Calculated properties

orthorhombic SnSe [Pnma]
functional: rVV10
lattice constant a: 11.86 Å
lattice constant b: 4.249 Å
lattice constant c: 4.568 Å
density: 5.705 g/cm³
mean distance to the nearest neighbour: 2.817 Å
observed: a = 11.5, b = 4.1, c = 4.4 Å (orthorhombic, Pnma setting, powder X-ray diffraction, on the paper's own axes), density 6.18 g/cm³ (theoretical (fully dense) density)